Calculations on Ga₂Zn₃Se₆ in No. 5 with DFT-r2SCAN yield a V/N of 23.7 Å³ per atom.
Calculations on V₄SnO₁₂ in No. 5 with r2SCAN+U yield a V/N of 14.8 Å³ per atom.
With DFT-HSE06, we obtain for CuNa₄O₃ in No. 9 a V/N of 14.6 Å³ per atom.
Calculations on YFe2 in P63/mmc with DFT-r2SCAN yield a V/N of 16.9 Å³ per atom.
In experiments on GeS2 (I-42d), the volume is 22.88 Å³/atom (diffraction). Calculations on GeS₂ in No. 122 with DFT-HSE06 yield a V/N of 24.7 Å³ per atom.
Calculations on Mo₃OsSc₁₇O₃₆ in No. 1 with r2SCANh yield a V/N of 11.2 Å³ per atom.
Measurements on AlTi3 (P63/mmc) find a volume of 16.72 Å³/atom (300 K, diffraction). With DFT-r2SCAN, we obtain for α2-AlTi₃ a V/N of 16.6 Å³ per atom.
With DFT-r2SCAN, we obtain for InAuO₂ in No. 194 a V/N of 14.8 Å³ per atom.
Calculations on AlAuTi₂ in No. 139 with DFT-r2SCAN yield a V/N of 16.3 Å³ per atom.
Measurements on Sn2Ag3Si3P6 (I-43m) find a volume of 19.60 Å³/atom (diffraction). Calculations on Sn₂Ag₃Si₃P₆ in No. 217 with r2SCAN+rVV10 yield a V/N of 19.9 Å³ per atom.
Calculations on Zr₅Si₂Bi₂ in No. 64 with DFT-r2SCAN yield a V/N of 21.6 Å³ per atom.
With DFT-r2SCAN, we obtain for Sr2AgScO4 in P21/c a V/N of 16.7 Å³ per atom.